Calculated properties

[r2SCAN meta-GGA] Sr(SCN)2 (space group C2/m) (remark: without LO-TO splitting): highest-frequency Γ mode without LO–TO splitting = 2105 cm-1
[DFT (PBEsol)] Mg3Ag12Cd3Al2 (space group R32): magnetic moment = 0.00 Bohr magnetons per atom
[r2SCAN+rVV10] Ti2Au2Cd9 (space group I4/mmm): ħω_p (largest principal component) = 6.60 eV, largest minus smallest principal plasma frequency = 2.17 eV
[DFT (PBEsol)] MoBe3B2 (space group P6/mmm): formation energy per atom = -0.08 eV/atom
[HSE06 hybrid DFT] Zn2(TeO3)Cl2 (space group Pccn): theoretical electronic band gap = 5.05 eV
[r2SCAN+rVV10] Sr3As11P3 (space group P21) (remark: without LO-TO splitting): highest-frequency Γ mode without LO–TO splitting = 358 cm-1
[r2SCAN meta-GGA] ordered Sn0.5Ge0.5Te (space group Cm): ion-clamped dielectric constant = 39.42
[r2SCAN meta-GGA] CaGaSnN3 (space group R3m): mh* along the heaviest direction = 2.41 m_0, VB1–VB2 splitting at the VBM = 0.30 eV, min[E_CB2(k) − E_CB1(k)] for k near the CBM = 1.72 eV, smallest separation ΔE_min to the next band for near-edge hole states = 0.00 eV, energy of the lowest opposite-spin conduction state above the conduction band minimum = 0.00 eV, depth of the highest opposite-spin valence state below the valence band maximum = 0.00 eV
[r2SCAN+rVV10] RbBrF (space group I4/mmm): highest Γ-point phonon frequency without LO–TO splitting = 294 cm-1, position of the strongest Raman peak between 120 and 400 cm⁻¹ = 248 cm-1, differential Raman cross-section per unit volume of the most intense peak between 120 and 400 cm⁻¹ = 769.8 10⁻⁹ per cm and steradian, total Raman efficiency S_tot in the 120–400 cm⁻¹ window without LO lines = 839.6 10⁻⁹ per cm and steradian, area of the dominant Raman band in the 120–400 cm⁻¹ window normalised to the whole-spectrum area = 82 %
[r2SCAN meta-GGA] CoTaO4 (space group I41md): theoretical min. direct gap = 1.42 eV
[HSE06 hybrid DFT] monoclinic Cu2GeS3: theoretical min. direct gap = 1.20 eV [experiment: band gap 1.65 eV (powder, 295 K, quantum-efficiency edge)]
[r2SCAN+rVV10] Ag2PtBr6 (space group P-3): DOS effective mass of electrons mde = 4.90 m_0, minimum directional electron effective mass = 1.45 m_0, electron effective mass in the heaviest direction = 2.99 m_0, interband spacing to the next-higher band at the electron band edge = 0.29 eV, hole density-of-states effective mass = 5.88 m_0, minimum eigenvalue of the hole effective-mass tensor = 2.18 m_0
[r2SCAN meta-GGA] KCaIrH6 (space group F-43m): crystal density = 4.33 g/cc, cohesive energy = 3.28 eV/atom
[r2SCAN+rVV10] Zr2SiSb3 (space group P4/nmm): formation energy per atom = -0.57 eV/atom
[r2SCAN meta-GGA] Ca3Mg3Pd2Pt (space group P-62m): electrical resistivity due to phonon scattering at room temperature in the direction of highest conductivity, calculated with r²SCAN = 9.76 μΩ-cm, resistivity anisotropy ρ_max/ρ_min (r2SCAN) = 1.3, phonon contribution to the resistivity at 77 K (Ziman formula, r2SCAN meta-GGA) = 1.83 μΩ-cm, phonon-limited temperature coefficient of resistivity α (r2SCAN, 300 K) = 0.36 % per K, Drude relaxation time at room temperature = 25.6 fs, unscreened plasma frequency ωp from the r²SCAN functional = 4.25 eV
[HSE06 hybrid DFT] CsLi2BaCl5 (space group P4/mmm): theoretical electronic band gap = 6.35 eV